DFT results

ordered Ga<sub>0.5</sub>Al<sub>1.5</sub>O<sub>3</sub> (space group R-3), R-3 ordering, 12% unlike pairs; MACE-MPA-0+D3(BJ) (machine-learned potential); relative energy E<sub>rel</sub> (reference: R3 ordering): 2.995 meV per atom
CaMnN<sub>2</sub> (space group P6<sub>3</sub>/mmc); DFT-PBE; a-axis length: 3.082 angstrom; c: 10.62 angstrom; crystallographic density D<sub>x</sub>: 4.676 g/cm^3; mean NN distance: 2.147 angstrom; d<sub>min</sub>(Mn–first shell): 2.061 angstrom; maximum first-shell Mn–neighbour separation r<sub>max</sub>: 2.061 angstrom
yttrium niobate (space group P-4m2), P = 3 GPa; DFT (LDA); computed electronic band gap: 1.62 eV; vs experimental value: YNbO4 (C2/c) at ambient pressure: optical gap = 4.3 eV (luminescence excitation spectrum)
zinc-blende indium phosphide; PBE+D3(BJ); average volume per atom: 25.7 Å³ per atom; vs experimental value: volume = 25.27 Å³/atom (diffraction)
ordered Si<sub>0.125</sub>Ge<sub>0.875</sub> (space group Amm2); DFT (LDA) (remark: without LO-TO splitting); top zone-centre optical mode: 391 cm-1
cubic lithium antimonide; PBE0; computed direct gap E<sub>g</sub>,dir: 3.735 eV; vs experimental value: Li3Sb (Fm-3m): smallest direct gap = 3.1 eV (film, optical)
TiMoSi<sub>4</sub> (space group Amm2); DFT-PBEsol; maximum first-shell Mo–neighbour separation r<sub>max</sub>: 2.904 angstrom
GaAl5N4As2 (space group P3m1), -1.5% biaxial strain in the (0001) plane; DFT-PBE; a-axis length: 3.348 angstrom; c: 17.38 angstrom; crystallographic density D<sub>x</sub>: 4.041 g/cm^3; mean NN distance: 2.006 angstrom; d<sub>min</sub>(As–first shell): 2.323 angstrom; maximum first-shell As–neighbour separation r<sub>max</sub>: 2.490 angstrom
Ag<sub>3</sub>Sn (space group Pm-3m); PET-OMAD-S (machine-learned potential); compression modulus: 109 GPa
KLi<sub>6</sub>BiO<sub>6</sub> (space group R-3m), +1.5% uniaxial strain parallel to [1-100]; DFT-PBE (remark: doubtful); hole effective mass m<sub>h</sub>* harmonically averaged over directions: 1.752 mₑ
Mg3Ag2Se4 (space group P-43m); DFT-PBEsol; lowest zone-centre optic mode frequency (negative when imaginary): 38.38 cm-1; double refraction (n<sub>e</sub> − n<sub>o</sub>): 0.000
AuAg<sub>2</sub>Sn<sub>3</sub> (space group Fmm2), -2% uniaxial strain parallel to [100]; PBE+D3(BJ); average volume per atom: 21.6 Å³ per atom
Cu<sub>3</sub>CS (space group Pmmm); DFT (LDA); average volume per atom: 11.8 Å³ per atom
AgAsS2 (space group R-3m); PBE+D3(BJ); elastic tensor component C<sub>33</sub>: 103.2 GPa; elastic tensor component C<sub>44</sub>: 25.30 GPa; isotropic Poisson ratio (VRH): 0.343; aggregate compressional wave velocity V<sub>P</sub>: 4.672 km/s; S-wave velocity of the polycrystalline material: 2.284 km/s; Debye temperature Θ<sub>D</sub> from the average sound velocity: 288.8 K
TiNiCu<sub>2</sub>Al<sub>8</sub> (space group P422), under biaxial strain of +2.4% in the (110) plane; WC; density of states within about 0.4 eV of the Fermi energy: 0.453 states/eV per atom
B82 Ni<sub>2</sub>In; SevenNet-0 (machine-learned potential); average volume per atom: 14.0 Å³ per atom; vs experimental value: volume = 12.97 Å³/atom (diffraction)
Sn<sub>4</sub>C<sub>3</sub>Ge (space group R3m); r2SCAN+rVV10; average volume per atom: 18.6 Å³ per atom
CdO (space group P42/mnm); DFT-PBEsol; crystallographic density D<sub>x</sub>: 6.260 g/cm^3; mean NN distance: 2.166 angstrom; a-axis length: 6.117 angstrom; c: 3.641 angstrom; average of the 4 shortest interatomic distances from the Cd site: 2.198 angstrom; vs experimental value: CdO (rock-salt, Fm-3m): density = 8.15 g/cm³
ordered GaP<sub>0.5</sub>As<sub>0.5</sub> (space group Cm); PBE0@PBE; computed electronic band gap: 1.62 eV; vs experimental value: GaP0.5As0.5 (alloy, F-43m): band gap = 2.05 eV
alpha-quartz silica (space group P3<sub>2</sub>21), under biaxial strain of -2% in the (0001) plane; DFT-PBE (remark: without LO-TO splitting); top zone-centre optical mode: 1133 cm-1; vs experimental value: unstrained SiO2 (P3221): highest zone-centre phonon = 1157 cm⁻¹ (1.5 K, infrared reflectivity fit)
ordered InGa<sub>0.5</sub>Al<sub>0.5</sub>O<sub>3</sub> (space group Cm), +1.6% [010] uniaxial strain, lateral dimensions fixed; DFT-PBE; mean NN distance: 1.935 angstrom; d<sub>min</sub>(O–first shell): 1.807 angstrom; maximum first-shell O–neighbour separation r<sub>max</sub>: 2.227 angstrom
LiNbO3-type nickel titanate; DFT-r2SCAN; a-axis length: 5.005 angstrom; c: 13.84 angstrom; crystallographic density D<sub>x</sub>: 5.130 g/cm^3; mean NN distance: 1.896 angstrom; d<sub>min</sub>(O–first shell): 1.864 angstrom; maximum first-shell O–neighbour separation r<sub>max</sub>: 2.129 angstrom; vs experimental value: NiTiO3 (hexagonal, R-3): density = 5 g/cm³ (298 K); NiTiO3 (R3c): a = 5.039, c = 13.84 Å (film, high-resolution X-ray diffraction)
CsAu3Se2 (space group P-3m1), -0.75% biaxial strain in the (10-10) plane; DFT-r2SCAN (remark: without LO-TO splitting); top zone-centre optical mode: 239 cm-1
ordered NaTa<sub>0.5</sub>Nb<sub>0.5</sub>O<sub>3</sub> (space group R3); DFT-PBE; elastic tensor component C<sub>33</sub>: 198.5 GPa; elastic tensor component C<sub>44</sub>: 45.99 GPa; isotropic Poisson ratio (VRH): 0.282; aggregate compressional wave velocity V<sub>P</sub>: 5.819 km/s; S-wave velocity of the polycrystalline material: 3.206 km/s; Debye temperature Θ<sub>D</sub> from the average sound velocity: 461.2 K